{"compound": "AlGaSe2", "space_group": "Cm", "system": "on the lattice of AlGaTe2", "method": "HSE06+D3", "calculated smallest direct gap [eV]": 1.143, "hole mass (harmonic mean over directions) [m_e]": 0.760}
{"compound": "CsRbV2N4", "space_group": "F-43m, #216", "method": "HSE12", "calculated smallest direct gap [eV]": 1.559}
{"compound": "LaAlS3", "space_group": "R-3c, #167", "system": "-3% uniaxial strain along [1-100]", "method": "MN15", "remark": "doubtful: the cells may differ in a second way, such as a distortion that only some of them made, so their differences needn't come from the stated change", "calculated smallest direct gap [eV]": 4.082}
{"compound": "Pb4H6Cl10Si4", "space_group": "P-1, #2", "system": "-3.6% uniaxial strain along [100], other dimensions held", "method": "HSE06+D3(BJ)", "calculated smallest direct gap [eV]": 3.004}
{"compound": "RbCaClBr2", "space_group": "Cmcm, #63", "system": "on the lattice of KCaClBr2", "method": "PBE0", "calculated smallest direct gap [eV]": 6.897}
{"compound": "Cd2Zn3Se3Te2", "space_group": "Cm, #8", "system": "on the lattice of Mg2Zn3Se3Te2", "method": "HSE06", "calculated smallest direct gap [eV]": 1.694}
{"compound": "SbP3", "space_group": "R3, #146", "method": "LAK", "calculated smallest direct gap [eV]": 1.402}
{"compound": "C16H48Ge4In2P2", "space_group": "P-1, #2", "method": "HSE06+D3", "calculated smallest direct gap [eV]": 4.811}
{"compound": "Tl3WO3F3", "space_group": "R3, #146", "method": "HSE06", "calculated smallest direct gap [eV]": 4.986, "hole mass (harmonic mean over directions) [m_e]": 1.041}
{"compound": "K4Ge4As2SbP", "space_group": "Cm", "method": "HSE06", "calculated smallest direct gap [eV]": 0.883}
{"compound": "C3H3BrN2O3", "space_group": "P21/m", "system": "+1% biaxial strain in the (001) plane, other dimensions held", "method": "HSE06+D3", "calculated smallest direct gap [eV]": 4.345, "energy relative to the unstrained cell [meV/atom]": -0.192, "mean in-plane stress, positive in tension [GPa]": 0.188}
{"compound": "Ca2AlNbO6", "space_group": "Fm-3m, #225", "method": "r2SCANh", "calculated smallest direct gap [eV]": 4.349}
{"compound": "C22H24Te4", "space_group": "P-1, #2", "method": "TASK", "calculated smallest direct gap [eV]": 1.472}
{"compound": "Sr2SnTe3", "space_group": "P-3m1, #164", "system": "on the lattice of Ca2SnTe3", "method": "HSE06", "calculated smallest direct gap [eV]": 1.776, "shear modulus (Hill average) [GPa]": 26.70, "Young's modulus (Hill average) [GPa]": 68.88, "elastic constant C11 [GPa]": 87.77, "elastic constant C12 [GPa]": 28.25, "elastic constant C13 [GPa]": 45.96}
{"compound": "LuS2", "space_group": "P21/c", "method": "PBEsol", "remark": "doubtful: the gap is so narrow that the bands may be crossed or inverted", "calculated smallest direct gap [eV]": 1.086}
{"compound": "K2AgAuTe2", "space_group": "C2/m, #12", "method": "EV93", "calculated smallest direct gap [eV]": 2.491}
{"compound": "Rb2PdH6", "space_group": "Fm-3m, #225", "method": "HSE06", "calculated smallest direct gap [eV]": 4.549}
{"compound": "InAl2P2Sb", "space_group": "Cm", "method": "HSE06", "calculated smallest direct gap [eV]": 1.716}
{"compound": "Ga4TeSe3", "space_group": "Cm, #8", "system": "+2.4% uniaxial strain along [010]", "method": "LDA", "calculated smallest direct gap [eV]": 0.384}
{"compound": "NaLa2O3H", "space_group": "Immm, #71", "method": "WC", "calculated smallest direct gap [eV]": 2.545}
{"compound": "MgAl2SnO6", "space_group": "P-3m1, #164", "system": "at 3 GPa", "method": "HSE06+D3", "calculated smallest direct gap [eV]": 1.672, "median energy of the optical transitions [eV]": 12.86}
{"compound": "SnW3S7Te", "space_group": "P3m1, #156", "method": "HSE06+D3(BJ)", "calculated smallest direct gap [eV]": 0.860, "hole mass (harmonic mean over directions) [m_e]": 7.698}
{"compound": "MgWN2", "space_group": "P63/mmc, #194", "method": "HSE06", "calculated smallest direct gap [eV]": 2.418}
{"compound": "wurtzite ZnTe", "space_group": "P63mc", "system": "+3% biaxial strain in the (11-20) plane, other dimensions held", "method": "PBEsol+D3", "calculated smallest direct gap [eV]": 1.039, "expt.": "ZnTe (P63mc): band gap 2.3 eV (nanostructure, micro-photoluminescence of single nanowires at room temperature)"}